In$_{2}$ScAlO$_{6}$ in C2/m | vdW-DF2 | average electron effective mass: 0.30 m0
HgCN$_{2}$ in P2$_{1}$/c, -0.5% biaxial strain in the (001) plane | hybrid DFT (HSE06) | calculated bandgap energy: 3.03 eV
Sc$_{2}$Co$_{4}$SnGe in P4/nmm | PET-OMat-S (machine-learned potential) | stiffness matrix element C44: 82.68 GPa | isotropic Poisson ratio (VRH): 0.278 | longitudinal sound velocity v$_{l}$ (polycrystalline): 5.606 km/s | transverse sound velocity v$_{t}$ of the polycrystalline aggregate: 3.108 km/s | Debye temperature Θ$_{D}$ from the average sound velocity: 426.6 K
SrCrO$_{2}$ in P4/mmm, on the lattice of SrCuO2 | PET-OMat-S (machine-learned potential) | Voigt–Reuss–Hill shear modulus: 95.05 GPa | E$_{Hill}$: 228.3 GPa | stiffness matrix element C11: 353.0 GPa | stiffness matrix element C12: 74.58 GPa | stiffness matrix element C13: 38.94 GPa | stiffness matrix element C33: 193.2 GPa
Fe6AlSi in P4/mmm | DFT (PBEsol) | E$_{form}$: -0.24 eV per atom
AsSe in P21/c, -1% uniaxial strain along [010] | rev-vdW-DF2 | calculated bandgap energy: 0.77 eV [expt.: unstrained AsSe (amorphous): optical gap 1.55 eV (298 K, glass; edge at 15% transmission, 0.178 cm thick (absorption about 8 cm-1), optical transmission)]
InGa$_{2}$Al$_{3}$As$_{6}$ in P3m1 | DFT (PBEsol) | directionally averaged hole effective mass (harmonic mean): 0.192 m0
YNi$_{4}$Ga$_{2}$Al in R-3m | SevenNet-0 (machine-learned potential) | stiffness matrix element C44: 25.47 GPa | isotropic Poisson ratio (VRH): 0.393 | longitudinal sound velocity v$_{l}$ (polycrystalline): 4.628 km/s | transverse sound velocity v$_{t}$ of the polycrystalline aggregate: 1.943 km/s | Debye temperature Θ$_{D}$ from the average sound velocity: 267.9 K
Sr$_{2}$NbO$_{4}$ in I4/mmm | hybrid DFT (HSE06) | cell volume per atom: 14.4 Å³ per atom
C$_{3}$H$_{6}$S in P2$_{1}$/c, at 3 GPa | rVV10 | ΔV/V: -15.95 %
BaGeS$_{2}$O$_{8}$ in R-3m | MACE-MPA-0 (machine-learned potential) | bulk modulus: 54 GPa
PbSnO$_{3}$ in Fd-3m, at 2 GPa | PET-MAD-S 1.6 (machine-learned potential) | cell volume per atom: 14.8 Å³ per atom [expt.: PbSnO3 (Fd-3m) at ambient pressure: volume 15.39 Å³/atom (diffraction)]
LaCuNb$_{2}$O$_{7}$Cl in P4/mmm | hybrid DFT (HSE06) | net magnetization: 0.08 μ_B/atom
LiAg$_{2}$MoO$_{3}$F$_{3}$ in R3 | PET-OMat-S (machine-learned potential) | stiffness matrix element C44: 2.91 GPa | isotropic Poisson ratio (VRH): 0.447 | longitudinal sound velocity v$_{l}$ (polycrystalline): 3.560 km/s | transverse sound velocity v$_{t}$ of the polycrystalline aggregate: 1.101 km/s | Debye temperature Θ$_{D}$ from the average sound velocity: 155.7 K
SnB2MoO6 in R-3 | DFT (r2SCAN) | ρ$_{calc}$: 4.786 g/cc | average nearest-neighbour interatomic distance: 1.556 Å | lattice parameter a: 4.942 Å | lattice parameter c: 16.35 Å | average Mo-site bond length (6 nearest neighbors): 2.037 Å
Ni2Si in Pnma | r²SCAN+rVV10 | cell volume per atom: 10.6 Å³ per atom [expt.: volume 10.92 Å³/atom (diffraction)]
SnGe$_{4}$S$_{3}$Te$_{2}$ in R3m, +1.6% biaxial strain in the (0001) plane | TPSS | average electron effective mass: 0.32 m0
BaCu2Bi4 in Cmmm, -0.8% biaxial strain in the (010) plane | rev-vdW-DF2 | cell volume per atom: 28.0 Å³ per atom
VCr2 in P21/m, on the lattice of VMo2 | SCAN | calculated bandgap energy: 0.00 eV
Al5N2P2As in I-4m2, on the lattice of Al5N2P2Sb | DFT (LDA) | calculated bandgap energy: 0.00 eV
PbNb$_{6}$O$_{16}$ in Amm2 | MACE-MPA-0 (machine-learned potential) | E$_{form}$: -2.61 eV per atom
Sc2FeGa4Ge2 in I4/mmm | LAK | density of electronic states g(E) within roughly 0.2 eV on either side of the Fermi level: 0.338 states/eV per atom
PtCuSn6 in R-3 | PET-OMAD-S (machine-learned potential) | softest optical mode frequency at q = 0 (negative if unstable): 47.65 cm^-1
C$_{18}$H$_{10}$O$_{4}$ in P-1 | DFT (PBEsol) (remark: doubtful: it includes the strain energy of another functional's geometry) | E$_{form}$: -0.20 eV per atom